First-principles data

Task: estimate the GGA-PBEsol result for ordered Hf0.5Ti0.5O2 (P21/m).
Answer: average volume per atom 10.5 Å^3/atom

Task: estimate the PET-MAD-S 1.6 (machine-learned potential) result for β-N4Si3 (P63/m) ((0001) in-plane biaxial strain of -1.5%).
Answer: average volume per atom 10.2 Å^3/atom
In the lab, unstrained N4Si3 (P63/m) shows a volume of 10.40 Å³/atom (295 K, diffraction).

Q: What does r²SCAN give for Ge3Si11 (Imm2) (+1.5% uniaxial strain along [100])?
A: The average volume per atom is 20.8 Å^3/atom.

Q: What does GGA-PBEsol give for LaS6Ti2Y (Fm-3m)?
A: The average volume per atom is 19.8 Å^3/atom.

Q: What does PET-OMat-S (machine-learned potential) give for O6Pb2SbV (P4/mmm)?
A: The average volume per atom is 13.3 Å^3/atom.

Task: estimate the GGA-PBE result for Bi2O2Se (I4/mmm) (+0.75% uniaxial strain along [001]).
Answer: average volume per atom 19.2 Å^3/atom
Experiment gives unstrained Bi2O2Se (I4/mmm) a volume of 18.49 Å³/atom (diffraction).

Task: estimate the DFT-LDA result for CdZnS2 (P-6m2).
Answer: average volume per atom 23.3 Å^3/atom

Q: What does GGA-PBE give for ZrSi2O6 (C222) (+1.2% biaxial strain in the (001) plane)?
A: The average volume per atom is 17.6 Å^3/atom.

Q: What does PET-OMat-S (machine-learned potential) give for ordered In0.5Ga0.5P0.5Sb0.5 (P3m1) ((0001) in-plane biaxial strain of +1%)?
A: The average volume per atom is 28.6 Å^3/atom.

Q: What does r²SCAN give for NPr (Fm-3m)?
A: The average volume per atom is 16.1 Å^3/atom.
In the lab, it shows a volume of 16.73 Å³/atom (diffraction).

Task: estimate the GGA-PBEsol result for Ag5AuSn2 (Pm).
Answer: average volume per atom 18.2 Å^3/atom

Q: What does PET-OMAD-S (machine-learned potential) give for NNb (I41md)?
A: The average volume per atom is 10.7 Å^3/atom.
In the lab, NNb (Fm-3m) shows a volume of 10.52 Å³/atom (diffraction).